First-principles data

Q: What does revPBE give for 2H-CSi [P6₃mc]?
A: The theoretical band gap is 2.35 eV.
Measurements on CSi (P63mc) find a band gap of 3.2 eV (2H).

Task: estimate the rev-vdW-DF2 result for Ge₂InSbTe₅ [Cm] (cell parameters taken from Ge₂BiSbTe₅).
Answer: theoretical band gap 0.00 eV

Q: What does SCAN give for PbS₂Ta [P6₃/mmc] (under biaxial strain of -2.4% in the (0001) plane, other dimensions fixed) (remark: doubtful)?
A: The electronic DOS in a window of about ±0.2 eV centered on the Fermi energy is 0.341 states/eV per atom.

Task: estimate the GFN1-xTB (tight binding) result for InGaN2 [P3m1] (+1.5% uniaxial strain along [1-100], other dimensions held).
Answer: min. optical phonon freq. at Γ (imag. as negative) 79.09 cm^-1

Task: estimate the PBEsol result for LiMnNbO₄ [P4₃22] (remark: not the ground state).
Answer: E_f -2.20 eV per atom

Task: estimate the PW91 result for AlGaN₂ [P3m1].
Answer: theoretical band gap 2.69 eV

Task: estimate the LDA result for ScIn3O6 [R3] (+2% uniaxial strain along [11-20], other dimensions held).
Answer: electron effective mass m* 0.27 m0

Task: estimate the LDA result for wurtzite OZn.
Answer: cell length a 3.198 angstrom, c lattice constant 5.167 angstrom, crystal density 5.907 g/cc, average nearest-neighbor distance 1.950 angstrom, min. Zn–1NN distance 1.950 angstrom and distance from zinc to the furthest atom in its first coordination sphere 1.956 angstrom
In experiments on it, a = 3.252, c = 5.203 Å and the density is 5.7 g/cm³ (wurtzite, 300 K).

Q: What does rSCAN give for O₁₃Ta₆ [C2/m]?
A: The electronic DOS in a window of about ±0.4 eV centered on the Fermi energy is 0.262 states/eV per atom.

Task: estimate the MACE-MPA-0 (machine-learned potential) result for Mo₂Se₃Te [Pmn2₁] (remark: doubtful: it includes the strain energy of another functional's geometry).
Answer: E_f -0.54 eV per atom

Q: What does PBEsol give for BaO₆SnSrZr [P4₂/m]?
A: The min. optical phonon freq. at Γ (imag. as negative) is -54.11 cm^-1.

Task: estimate the PBE result for CoF₄In [P4̄3m] (cell parameters taken from InTiF₄).
Answer: electronic DOS in a window of about ±0.2 eV centered on the Fermi energy 0.945 states/eV per atom, DOS spin polarization near EF -97.38 % and largest local magnetic moment (spin contribution) 2.982 μB